Benchmark for ZnWO4 (P2/c)

Bulk modulus. Calculations give 165 GPa with HSE06+D3, 161 GPa with r²SCAN, 178 GPa with LDA, 116 GPa with vdW-DF2, Reuss's bound, as under hydrostatic pressure, 157 GPa with PBEsol, 165 GPa with SCAN, 150 GPa with PBE0, 145 GPa with the RPA on the bulk modulus (on r²SCAN's orbitals), 146 GPa with AM05, 146 GPa with PBE+D3, 129 GPa with PBE, 147 GPa with HSE06, 158 GPa with MS2 and 148 GPa with rev-vdW-DF2. Measurements give 153 GPa (ultrasonic velocities).

Volume. Calculations give 11.44 Å³/atom with PBE, 10.87 Å³/atom with SCAN, 11.33 Å³/atom with PET-OMat-S+D3(BJ) (machine-learned potential), 11.4 Å³/atom with PBE+U, 11.05 Å³/atom with HSE06, 11.23 Å³/atom with LAK, 11.33 Å³/atom with SevenNet-l3i5+D3(BJ) (machine-learned potential), 10.97 Å³/atom with PBEsol, 10.8 Å³/atom with r²SCAN0, 11.03 Å³/atom with PBE0, 10.89 Å³/atom with N12, 11.57 Å³/atom with SevenNet-l3i5 (machine-learned potential), 10.96 Å³/atom with r²SCAN and 10.57 Å³/atom with LDA. In the lab it is 11.07 Å³/atom (293 K, diffraction).

Lattice thermal conductivity at 300 K. Calculations give 3.65 W/(m K) with Boltzmann equation in the hybrid HSE06, 4.063 W/(m K) with PET-OMAD-S (machine-learned potential), 3.2 W/(m K) with Slack's formula on r²SCAN's elastic constants, 3.42 W/(m K) with Boltzmann equation in PET-MAD, on a structure that the potential relaxed and DFT didn't, by the Boltzmann equation in a learned potential, 3.65 W/(m K) with Boltzmann equation in the hybrid HSE06, by the Boltzmann equation in HSE06, 4.4 W/(m K) with r²SCAN, 4.38 W/(m K) with Boltzmann equation in r²SCAN and 4.5 W/(m K) with Boltzmann equation in r²SCAN+U. Experiment gives 3.17 W/(m K) (thermal conductivity, along b, 300 K, steady-state longitudinal heat flow), 4.54 W/(m K) (thermal conductivity, along c, 300 K, steady-state longitudinal heat flow) and 4.76 W/(m K) (thermal conductivity, along a, 300 K, steady-state longitudinal heat flow).